Computed values

[r2SCAN+D3(BJ)] GaSe [Fm-3m, no. 225]: formation energy per atom = -0.41 eV per atom [observed: GaSe (phase not stated): formation enthalpy -161.2 kJ/mol, or -0.8354 eV/atom]
[r2SCAN meta-GGA] cubic perovskite SrSiO3: cell length a = 3.662 Å, ρ_calc = 5.534 g/cm^3, mean nearest-neighbour (NN) spacing = 1.983 Å, minimum first-shell coordination distance d_min of Sr = 2.590 Å, longest center-to-vertex distance in the Sr coordination polyhedron = 2.590 Å [observed: SrSiO3 (monoclinic, C2/c): density 3.65 g/cm³]
[vdW-DF2] Pt3Co [Pm-3m]: magnetic moment = 0.71 Bohr magnetons per atom [observed: saturation moment per atom 0.61 μB]
[PET-OMAD-S (machine-learned potential)] Ir2Au [I4/mmm, no. 139]: compression modulus = 259 GPa
[r2SCAN+D3(BJ)] Ac3H3I2ClBr3 [Cm]: lowest zone-center optical phonon frequency (negative if imaginary) = 45.96 cm^-1
[DFT (PBEsol)] Ti4CdC2P [P-6m2, no. 187], at the lattice parameters of Ti4InC2P: intrinsic resistivity at 300 K = 29.3 μΩ cm
[DFT (PBEsol)] Rb4Al3GaSi2Ge2 [Imm2, no. 44] (remark: doubtful: the gap is so narrow that the bands may be inverted): electron effective mass m* = 0.22 mₑ
[optPBE-vdW] Na2ZnSiSe2S2 [C2, no. 5]: electron effective mass m* = 0.26 mₑ
[r2SCAN meta-GGA] Y3ScO6 [R-3, no. 148], uniaxial ε_[11-20] = +2%, ε_⊥ = 0: mean nearest-neighbour (NN) spacing = 2.163 Å, minimum first-shell coordination distance d_min of Sc = 2.112 Å, longest center-to-vertex distance in the Sc coordination polyhedron = 2.168 Å
[MACE-MPA-0 (machine-learned potential)] GeO2 [I41/amd]: mean atomic volume = 10.8 Å3/atom [observed: GeO2 (P42/mnm): volume 9.26 Å³/atom (diffraction)]
[HSE06 hybrid DFT] ordered In0.2Al0.8P [I-4m2, no. 119]: formation energy per atom = -0.65 eV per atom
[DFT (PBEsol)] TiNbPt6 [P4/mmm, no. 123], at the lattice parameters of TiNbRu6: N(E) within ~0.2 eV of E_F = 0.998 states/eV per atom